{"compound": "MoAs", "space_group": "P63/mmc", "method": "DFT-PBE", "density of electronic states g(E) within roughly 0.2 eV on either side of the Fermi level [states/eV per atom]": 0.503}
{"compound": "ZnCd₂MgS₄", "space_group": "#156", "method": "PET-MAD-S 1.6 (machine-learned potential)", "softest optical mode frequency at q = 0 (negative if unstable) [1/cm]": 36.67}
{"compound": "SnGe3O8", "space_group": "P2", "system": "-2% uniaxial strain along [001]", "method": "rigid-ion Morse (force field)", "volume per atom [Å3/atom]": 9.9}
{"compound": "Mg2Zn3O5", "space_group": "Imm2", "system": "+3% biaxial strain in the (010) plane", "method": "rigid-ion Morse (force field)", "volume per atom [Å3/atom]": 12.2}
{"compound": "VMo₂Ta₃C₆", "space_group": "#6", "system": "-4.5% biaxial strain in the (100) plane", "method": "SevenNet-0 (machine-learned potential)", "E(ε) − E(0) [meV per atom]": 42.99, "average of the two in-plane principal stresses (tension taken as positive) [GPa]": -15.24}
{"compound": "silver orthovanadate (Ag₃VO₄)", "space_group": "#15", "system": "-2.25% biaxial strain in the (001) plane, other dimensions held", "measured": "unstrained Ag3VO4 (C2/c): static permittivity 13 (polycrystal, 92% dense, 298 K, AC impedance spectroscopy)", "method": "DFT-r2SCAN", "static ε_r": 10.5}
{"compound": "Pt₂CoSi₆", "space_group": "#139", "method": "PW91", "remark": "doubtful: it includes the strain energy of another functional's geometry", "E_f [eV per atom]": -0.39}
{"compound": "β1-NiZn", "space_group": "P4/mmm", "measured": "volume 12.19 Å³/atom (diffraction)", "method": "PET-OMat-S (machine-learned potential)", "volume per atom [Å3/atom]": 12.0}
{"compound": "GeSi₂O₆", "space_group": "#21", "method": "HSE06@PBE", "theoretical band gap E_g [eV]": 6.60}
{"compound": "lithium bismuthate (LiBiO₃)", "space_group": "#148", "system": "on the lattice of LiNbO3", "measured": "unstrained LiBiO3 (Pccn): optical gap 1.7 eV (diffuse reflectance)", "method": "WC", "theoretical direct band gap [eV]": 1.535}
{"compound": "Co₄GeSi₃", "space_group": "#146", "system": "+1.2% shear strain between [0001] and [11-20]", "method": "GFN1-xTB (tight binding)", "E(ε) − E(0) [meV per atom]": 0.433, "shearing stress (τ) [GPa]": 0.989}
{"compound": "Fe₂BaB₂O₇", "space_group": "#63", "method": "DFT-r2SCAN", "total magnetic moment per atom [μ_B/atom]": 0.00}
{"compound": "CrAgS₂O₈", "space_group": "#12", "method": "PBE+U", "E_f [eV per atom]": -1.79}
{"compound": "PtBaSi₃", "space_group": "#107", "method": "PW91", "density of electronic states g(E) within roughly 0.2 eV on either side of the Fermi level [states/eV per atom]": 0.336}
{"compound": "ZrCe₂Se₆", "space_group": "#164", "method": "DFT-PBEsol", "volume per atom [Å3/atom]": 24.8}
{"compound": "TaRuC2", "space_group": "P-6m2", "system": "at 3 GPa", "method": "DFT-PBE", "total density of states (TDOS) at E_F [states/eV per atom]": 0.675, "⟨v_F⟩ [10⁵ m/s]": 2.413}
{"compound": "VKRbF₅", "space_group": "#12", "method": "DFT-r2SCAN", "highest spin magnetic moment among all atomic sites [μB]": 1.850}
{"compound": "RbCdI3", "space_group": "P63mc", "method": "DFT-PBEsol", "E_f [eV per atom]": -1.09}
{"compound": "HfY₂SiO₇", "space_group": "#8", "method": "RPBE", "theoretical band gap E_g [eV]": 4.86}
{"compound": "Au2Ga2SSe3", "space_group": "P3m1", "method": "PBE+D3(BJ)", "E_f [eV per atom]": -0.08}
{"compound": "copper(II) chloride (CuCl₂)", "system": "free-standing 2D crystal, -3% uniaxial strain in its plane, at right angles to a shortest lattice vector", "method": "PBEsol+U", "remark": "doubtful: it relaxed to a cell whose proportions differ from the given one's by over 8%", "electron affinity [eV]": 6.05}
{"compound": "AuAgCo₂", "space_group": "#187", "method": "DFT-PBEsol", "lattice constant a [Å]": 2.712, "unit-cell parameter c [Å]": 17.58, "ρ [g/cm³]": 12.54, "mean NN distance [Å]": 2.696, "min. Co–1NN distance [Å]": 2.689, "d_max from Co to its first coordination shell [Å]": 2.712}
{"compound": "β-quartz germania", "system": "at 4 GPa", "measured": "GeO2 (rutile, P42/mnm) at ambient pressure: band gap 4.68 eV", "method": "DFT-r2SCAN", "theoretical band gap E_g [eV]": 4.17}
{"compound": "PbZrSr₂O₆", "space_group": "#123", "method": "DFT-PBE", "remark": "without LO-TO splitting", "highest phonon wavenumber at q = 0 (without LO–TO splitting) [1/cm]": 748}
{"compound": "Ga₄NiPdLa₂", "space_group": "#38", "system": "-0.5% uniaxial strain along [010]", "method": "DFT-PBEsol", "d_max from La to its first coordination shell [Å]": 3.420, "average transverse strain [%]": 0.135}
{"compound": "WNb₂Ta₂C₅", "space_group": "#44", "method": "BLYP", "remark": "doubtful: it includes the strain energy of another functional's geometry", "E_f [eV per atom]": -0.49}
{"compound": "ZrHf₃S₈", "space_group": "#12", "method": "PBE+D3(BJ)", "min. S–1NN distance [Å]": 2.532, "d_max from S to its first coordination shell [Å]": 2.555}
{"compound": "InGaSbAs", "space_group": "R3m", "method": "DFT-PBE", "ρ [g/cm³]": 5.258, "mean NN distance [Å]": 2.655, "lattice constant a [Å]": 4.386, "unit-cell parameter c [Å]": 21.68, "average nearest-neighbor distance at the 4-coordinate Sb site [Å]": 2.760}
{"compound": "Ag8S", "space_group": "Immm", "system": "started as Immm", "method": "rSCAN", "density of electronic states g(E) within roughly 0.2 eV on either side of the Fermi level [states/eV per atom]": 0.157}
{"compound": "PtZrS₂Se₂", "system": "free-standing 2D crystal", "method": "DFT-r2SCAN", "remark": "doubtful", "electron affinity [eV]": 4.89}
{"compound": "TiZr₂HfO₈", "space_group": "#21", "system": "+4.5% shear strain between [010] and [100]", "method": "SCAN", "E(ε) − E(0) [meV per atom]": 2.626, "shearing stress (τ) [GPa]": 1.205}
{"compound": "ZnCd₂MgO₄", "space_group": "#38", "system": "-2.4% biaxial strain in the (001) plane", "method": "DFT-PBEsol", "theoretical direct band gap [eV]": 0.306}